First-principles data

According to r²SCAN, Cs2InAlO4 in I-4, #82 has a net spin moment of 0.00 μB/atom. At the r2SCAN+D4 level, titanium(IV) telluride in R3m, #160 shows a formation energy of -0.73 eV atom⁻¹. Experiment gives TiTe2 (P-3m1) a formation enthalpy of -50.9 kcal/mol. At the r²SCAN level, Sr3LaTa3O11(O2) in P1, #1 shows a high-frequency dielectric constant of 4.46, a lowest optical phonon frequency ω_opt(Γ) of 69 cm^-1 and a highest Γ-point phonon frequency including LO–TO splitting of 928 cm^-1. At the r²SCAN level, Nd4CuAl3O12 in P-1, #2 (remark: 4f moments left out) shows a net spin moment of 0.00 μB/atom. According to r²SCAN, Ta7Nb2InS2 in P4/mmm, #123 has a formation energy of -0.36 eV atom⁻¹. According to RPBE, a CoZn3(112) slab in I4/mmm, #139 (remark: on (112), next to Co) has a dissociative chemisorption energy of H2 with fragments on neighbouring sites at the RPBE level of -0.45 eV. According to r²SCAN, Ti8Ru13Ge7 in P4/nmm, #129 (remark: the magnetic order is undecided) has a maximum magnetic moment on an individual atom of 0.43 μB, a spontaneous magnetization of 0.00 T, an absolute DOS spin polarization at EF of 0.00 % and an energy of the lowest non-ferromagnetic order relative to the ferromagnetic state of -4 meV per magnetic atom. At the r2SCAN+rVV10 level, ErVO4 in I41/a shows a mean atomic volume of 11.4 Å³/atom. Measurements on ErVO4 (I41/amd) find a volume of 13.17 Å³/atom (diffraction). At the r²SCAN level, a LaTa8C8(010) slab in Cmmm, #65 shows a surface formation energy of 0.76 J m⁻². According to r²SCAN, Rb4InHf2SnTaO12 in P3m1 has a mean atomic volume of 14.3 Å³/atom. According to r²SCAN, NiZnAl2 in Fm-3m has a net spin moment of 0.00 μB/atom. At the r²SCAN level, NbOsSb in F-43m, #216 shows an elastic shear modulus of 80 GPa and an elastic modulus (E) of 210 GPa.